Computed values

Calculations on PtCoLaSi₂ (P4/nmm, #129) (at the lattice parameters of LaIrPtSi₂) with r²SCAN yield an elastic constant C13 of 85.44 GPa, an elastic constant C33 of 140.1 GPa, an elastic constant C44 of 68.17 GPa, a largest spin moment on one atom of 0.817 μB, a Poisson's ratio (Hill average) of 0.287 and a longitudinal speed of sound in a polycrystal of 4.702 km/s.

With r²SCAN, we obtain for Al₂Mn₂La₂C (C2/m, #12) (spins antiparallel between neighbouring (010) planes) a net magnetic moment of 0.00 μB/atom.

Calculations on Ni3Pt9Al4 (Amm2) with GGA-PBEsol yield a volume of 13.7 Å³/atom.

Calculations on potassium uranate (I4/mmm, #139) with GGA-PBEsol yield a volume of 17.5 Å³/atom. When it is measured, the volume is 17.62 Å³/atom (diffraction).

With GGA-PBE, we obtain for Ba3Ni4Ge16 (I4/mmm) a volume of 20.3 Å³/atom.

With rev-vdW-DF2, we obtain for chlorine pentafluoride (Cmc2₁, #36) (remark: doubtful: two programs disagree under rev-vdW-DF2) a mean electron effective mass of 3.62 m_e.

With GGA-PBEsol, we obtain for AgCu2Al (Pm) a formation energy of -0.03 eV/atom.

With r²SCAN, we obtain for Ni2In (Pnma) (+1% uniaxial strain along [001]) a theoretical band gap of 0.00 eV.

Calculations on Al₈Cu₂Ni₃Rh₃ (P4/mmm, #123) with PET-OMat-S (machine-learned potential) yield a shear modulus (Hill average) of 65.05 GPa, a Young's modulus (Hill average) of 171.4 GPa, an elastic constant C11 of 269.5 GPa, an elastic constant C12 of 62.37 GPa, an elastic constant C13 of 139.4 GPa and an elastic constant C33 of 189.2 GPa.

With WC, we obtain for WHfSi (P6̄2m, #189) a density of states within about 0.2 eV of the Fermi level of 0.952 states/eV per atom.

Calculations on PbSn₃O₈ (Pm, #6) with r²SCAN yield a volume of 12.1 Å³/atom.

Calculations on YRu (Pm-3m) (-2.25% uniaxial strain along [111], other dimensions held) with HSE yield a density of states within about 0.2 eV of the Fermi level of 0.473 states/eV per atom, a mean Fermi velocity of 9.206 10⁵ m/s, an energy relative to the unstrained cell of 5.094 meV/atom and a uniaxial stress, positive in tension of -3.827 GPa.

With LDA, we obtain for Pt₃TaSe₈ (C2/m, #12) (under 8 GPa pressure) a density of states within about 0.4 eV of the Fermi level of 0.359 states/eV per atom.

Calculations on VNbSe₄ (Pm, #6) (at the lattice parameters of NbMoSe₄) with HSE06+D3(BJ) yield a net magnetic moment of 0.33 μB/atom.

With HSE06+D3(BJ), we obtain for C₂H₄P₄ (Cc, #9) a mean electron effective mass of 0.86 m_e.

With GGA-PBEsol, we obtain for manganese sulfate (Cmcm, #63) ((001) plane strained biaxially by -3.6%) (remark: without LO-TO splitting) a highest zone-center phonon frequency of 1216 cm-1.

With AM05, we obtain for Ni₃In₂As (R3̄m, #166) a density of states within about 0.2 eV of the Fermi level of 0.501 states/eV per atom.

Calculations on GaCe (Cmcm, #63) ((001) plane strained biaxially by -1%) with GGA-PBEsol yield a volume of 23.8 Å³/atom.

With HSE, we obtain for Au₂Cr (Pnma, #62) (under 3 GPa pressure) a net magnetic moment of 0.00 μB/atom.

Calculations on GeSi13 (Cm) (+0.8% uniaxial strain along [010]) with HSE06@PBE yield a theoretical band gap of 1.05 eV.

With GGA-PBEsol, we obtain for Ge₂SnS₂Te (P3̄m1, #164) a volume of 22.7 Å³/atom.

Calculations on silica (P2₁/c, #14) with HSE yield a theoretical band gap of 7.44 eV. As measured, SiO2 (phase not stated) has a band gap of 9.2 eV.

Calculations on α-mercury sulfide (under 0.5 GPa pressure) with TPSS yield a hole mass (harmonic mean over directions) of 0.870 m_e.

Calculations on MoBaSe₃ (P6₃/mmc, #194) (under 3 GPa pressure) with PBEsol+DMFT yield a largest lasting moment of a d shell in the paramagnet of 1.236 μB and a largest instantaneous moment of a d shell of 2.083 μB.

Calculations on ZnZr₆Sb₂ (P6̄2m, #189) (under 1 GPa pressure) with vdW-DF2 yield a density of states within about 0.2 eV of the Fermi level of 0.701 states/eV per atom.

Calculations on nickel monosilicide (C2, #5) with AM05 (remark: doubtful: it includes the strain energy of another functional's geometry) yield a formation energy of -0.40 eV/atom. In experiments on NiSi (Pnma), the formation enthalpy is -20.5 kcal/mol (298 K, listed as formation energy).

With LDA, we obtain for CuNiCo₂ (P4mm, #99) a lowest optical phonon at the zone centre (negative if imaginary) of 157.9 cm⁻¹.

With evGW@r2SCAN, we obtain for Mg₃Cd₃SSe₅ (P3m1, #156) a theoretical smallest direct gap of 2.755 eV.

Calculations on Si₃GeSn₂ (P3m1, #156) with GFN1-xTB (tight binding) yield a volume of 25.6 Å³/atom.

Calculations on CoPd5 (R32) with LDA yield a density of states within about 0.2 eV of the Fermi level of 1.398 states/eV per atom, a spin polarisation near the Fermi level of -61.91 % and a largest spin moment on one atom of 2.097 μB.

Calculations on GaAl₂Zn₃Pt₆ (Cmmm, #65) with r²SCAN yield a theoretical band gap of 0.00 eV.

With GGA-PBEsol, we obtain for ordered In₀.₅Ga₀.₅Se (P4₂/m, #84) (remark: without LO-TO splitting) a highest zone-center phonon frequency of 289 cm-1.